[r²SCAN+rVV10] Cd4Rb3CsCl12 in P-62c, hexagonal, nonmagnetic calculation: density = 3.74 g/cm³, cohesive energy = 3.02 eV/atom
[DFT-r2SCAN] La3Bi9O28N4 in Pmm2, orthorhombic: electronic permittivity by r2SCAN = 4.52
[r²SCAN+U] LaBi8Fe7(BO3)16 in P-1: volume = 11 Å³ per atom
[DFT-r2SCAN] IrNiCo2 in Cmcm, orthorhombic: volume = 12 Å³ per atom
[r²SCAN+rVV10] Sc3Te4 in R-3m: density = 5.37 g/cm³, cohesive energy = 4.59 eV/atom, states at Fermi level = 0.341 per eV per atom
[DFT-HSE06] GaN: bulk modulus in HSE06 = 199 GPa, shear modulus in HSE06 = 116 GPa, Young's modulus in HSE06 = 291 GPa [measured: bulk modulus = 188 GPa (hexagonal), shear modulus = 123 GPa (isotropic average of measured elastic constants), Young's modulus = 305 GPa (hexagonal, Voigt average of measured single-crystal stiffnesses)]
[DFT-HSE06] pyrite-type ZnS2: energy of formation = -0.5 eV per atom
[TASK] IrAlO3 in P6_3/mmc, hexagonal: calculated excess of the least direct gap over the band gap in TASK = 0.10 eV